First-principles data

formula & symmetry & system & expt. & theory & remark & result \\
\hline
rhombohedral CrLi$_2$Na$_6$O$_6$ & R$\bar{3}$ & - & - & r2SCAN & - & computed gap between filled and empty bands at the mesh's k-points, which can be wider than the band gap (0 if under 0.1 eV) 0.36 eV \\
trigonal ZnCdSSe & P3m1 & ε$_{biax}$ = +1% in the (0001) plane & - & Stillinger-Weber (force field) & - & volume 24.2 Å³ per atom \\
Al & R-3c & - & - & r2SCAN & - & density of states within about 0.2 eV of the Fermi level 0.391 states/eV per atom \\
hexagonal SiSe$_2$ & P6$_3$/mmc & - & - & rev-vdW-DF2 & - & density of states within about 0.2 eV of the Fermi level 0.437 states/eV per atom; energy relative to the Ibam structure 408.3 meV/atom \\
cubic AlCu$_2$Ag & F$\bar{4}$3m & - & - & MACE-MPA-0 (machine-learned potential) & - & elastic constant C11 112.2 GPa; elastic constant C12 115.2 GPa; elastic constant C44 64.72 GPa \\
rhombohedral TaLi$_2$AsO$_6$ & R$\bar{3}$ & - & - & PBE & without LO-TO splitting & highest zone-center phonon frequency 834 cm⁻¹ \\
cubic IrPtSi & F$\bar{4}$3m & - & - & PBEsol & - & volume 14.8 Å³ per atom \\
orthorhombic ZnCdSiO$_4$ & Imma & - & - & HSE06@PBE & - & computed band gap 3.36 eV \\
trigonal SbBN$_2$ & P3m1 & - & - & PET-OMAD-S (machine-learned potential) & - & elastic constant C11 365.8 GPa; elastic constant C12 168.4 GPa; elastic constant C13 25.19 GPa; elastic constant C33 175.2 GPa; elastic constant C44 -27.91 GPa \\
CuAu-ordered In$_{0.5}$Ga$_{0.5}$Sb & - & - & - & r2SCAN & - & lowest optical phonon at the zone centre (negative if imaginary) 44.70 cm⁻¹ \\
monoclinic ordered Ge$_{0.75}$Si$_{0.25}$O$_2$ & C2 & ε$_{biax}$ = +1.6% in the (010) plane, all other strains zero & - & r2SCAN & - & hole mass (harmonic mean over directions) 2.998 m_e \\
tetragonal ordered Hf$_{0.5}$Zr$_{0.5}$O$_2$ & P$\bar{4}$m2 & uniaxially strained by +1.6% along [001] & - & PBE & - & energy relative to the unstrained cell 1.940 meV/atom; uniaxial stress, positive in tension 3.697 GPa \\
trigonal Hf$_2$Ti$_4$CN & P$\bar{3}$m1 & - & - & r2SCAN & - & formation energy -0.76 eV per atom \\
MgO & - & - & band gap 7.5 eV (rocksalt, approximate value) & GW (G₀W₀@PBE) & - & computed band gap 7.35 eV \\
MoReS4 & - & sheet, +1% biaxial strain in its plane & - & PBE & - & density of states within about 0.2 eV of the Fermi level 0.588 states/eV per atom; energy relative to the unstrained cell 1.690 meV/atom; mean in-plane stress, positive in tension 0.809 N/m \\
tetragonal NbTiC$_2$ & P4/mmm & - & - & PBEsol & - & elastic constant C13 111.5 GPa; elastic constant C33 676.1 GPa; elastic constant C44 190.7 GPa; Poisson's ratio (Hill average) 0.202; longitudinal speed of sound in a polycrystal 9.510 km/s; transverse speed of sound in a polycrystal 5.809 km/s \\
monoclinic SnCoAg$_2$O$_4$ & C2/m & antiferromagnetic order between adjacent (110) planes & - & PBE & - & net magnetic moment 0.00 μB per atom \\
monoclinic CrW$_3$Ta$_2$C$_6$ & Cm & - & - & PET-OMat-S (machine-learned potential) & - & volume 10.5 Å³ per atom \\
monoclinic CuCoHf$_4$ & C2/m & - & - & PBE & - & shortest distance from Cu to its first shell of neighbours 2.811 Å; longest distance from Cu to its first shell of neighbours 3.192 Å \\
trigonal BiSbTe$_2$ & P3m1 & uniaxially strained by -1.2% along [1$\bar{1}$00] & - & LDA & - & volume 32.6 Å³ per atom \\
tetragonal Ti$_2$LaKO$_6$ & P4/mmm & keeping the KLaHf$_2$O$_6$ lattice & - & PBEsol & doubtful & mean electron effective mass 0.68 electron masses \\
WNb2ReS8 & Pmm2 & - & - & r²SCAN+rVV10 & - & density of states within about 0.4 eV of the Fermi level 0.250 states/eV per atom \\
orthorhombic Sn$_2$Nb & Fddd & - & volume 22.12 Å³/atom (diffraction) & MACE-MPA-0 (machine-learned potential) & - & volume 22.8 Å³ per atom \\
rhombohedral Pb$_2$Ti$_3$S$_2$ & R$\bar{3}$m & - & - & SCAN & - & density of states within about 0.2 eV of the Fermi level 0.762 states/eV per atom \\
hexagonal AsI$_3$ & P6$_3$ & - & - & PET-OMat-S+D3(BJ) (machine-learned potential) & - & lowest optical phonon at the zone centre (negative if imaginary) 36.51 cm⁻¹ \\
trigonal Al$_2$CaSi$_2$ & P$\bar{3}$m1 & ε$_{biax}$ = +1% in the (0001) plane & - & PBEsol & without LO-TO splitting & highest zone-center phonon frequency 378 cm⁻¹ \\
Sn4S5Se3 & P3m1 & -4.5% biaxial strain in the (0001) plane & - & MACE-MPA-0+D3(BJ) (machine-learned potential) & - & volume 22.1 Å³ per atom \\
trigonal CuAg$_2$Mn$_3$ & P3m1 & - & - & PET-OMat-S (machine-learned potential) & - & formation energy 0.26 eV per atom \\
Sr2RuFeO6 & P4/mmm & - & - & rVV10 & doubtful & spin polarisation near the Fermi level 7.10 % \\
ScGe2SbS5 & - & sheet, +2% biaxial strain in its plane & - & TPSS & doubtful & ionization potential 6.62 eV \\
EuYRu4Al6 & P6/mmm & +2.25% shear strain between [1-100] and [0001] & - & PBEsol & - & net magnetic moment 0.60 μB per atom \\
orthorhombic Ta$_3$HfO$_8$ & Cmmm & - & - & PBEsol & - & density 11.54 g/cm³; mean distance to the nearest neighbour 2.138 Å; lattice constant a 7.058 Å; lattice constant b 9.868 Å; lattice constant c 3.509 Å; mean distance from the Ta site to its 4 nearest neighbours 2.138 Å \\